crystal	symmetry	system	theory	volume [Å^3/atom]	experiment
Li7Mn5O12	P2/m	-3% biaxial strain in the (100) plane	DFT (PBEsol)	7.7	-
CO2 phase III	-	under 4 GPa	rVV10	11.5	CO2 (Pa-3) at ambient pressure: volume = 14.82 Å³/atom (150 K, diffraction)
Al3Mo2Cu	P4/mmm	-	r²SCAN-L	14.8	-
K2CdSnI6	R3, No. 146	(0001) biaxial strain, ε = -1%	hybrid DFT (HSE06)	43.0	-
A15 Ti3Ir	-	+1.5% [110] uniaxial strain	hybrid DFT (HSE06)	15.5	unstrained Ti3Ir (Pm-3n): volume = 15.64 Å³/atom (diffraction)
SrYF5	P4/mmm, No. 123	-	DFT (PBEsol)	12.8	-
CrB-type NbB	Cmcm, No. 63	(001) biaxial strain, ε = +2.25%	rSCAN	11.8	unstrained NbB (Cmcm): volume = 11.39 Å³/atom (diffraction)
Ta6PdGa	Pm-3, No. 200	-	MS-B86bl	17.0	-
PtN2O2	R-3m, No. 166	-1.2% [1-100] uniaxial strain	rev-vdW-DF2	13.7	-
ordered Cd0.25Mg0.5Zn0.25S	P3m1, No. 156	P3m1-type order, 10% pairs of dissimilar atoms	SevenNet-l3i5 (machine-learned potential)	23.1	-
Na2CuSbS4	Amm2, No. 38	(001) biaxial strain, ε = +1.5%	DFT (PBEsol)	25.0	-
MgC2	P4_2/mnm, No. 136	(100) biaxial strain, ε = +3%	DFT (PBEsol)	12.9	-
MnFe6Ge6	P6/mmm, No. 191	-	DFT (r2SCAN)	13.6	-
Hf	Pm-3n, No. 223	-	OFR2	21.8	Hf (P63/mmc): volume = 22.38 Å³/atom (diffraction)
HfSn2SiO8	Pmmn, No. 59	-	hybrid DFT (HSE06)	11.0	-
Ru2RhNiAl4	P4mm	-	DFT (PBEsol)	12.8	-
langasite-type Sr3Fe3Si2NbO14	-	ferromagnetic alignment	PBEsol+U	13.3	-
Hf2ZrSe4Te2	P-3m1, No. 164	(0001) biaxial strain, ε = +0.5%	rev-vdW-DF2	26.9	-
D019 Fe3Ge	-	-	DFT (r2SCAN)	12.3	volume = 12.21 Å³/atom (diffraction)
TaCr2Ga	P4/mmm	-	SCAN	14.1	-
Y2Fe2In	Cmmm, No. 65	(010) biaxial strain, ε = +0.8%	optPBE-vdW	21.2	-
AgCuZnSiTe4	I-4, No. 82	-	AM05	28.4	-
cubic SrTiO3	-	(111) biaxial strain, ε = +2.4%	rigid-ion Morse (force field)	12.5	unstrained SrTiO3 (Pm-3m): volume = 11.91 Å³/atom (diffraction)
Cr3Mo3Ge2	R32, No. 155	-	r²SCAN+rVV10	13.4	-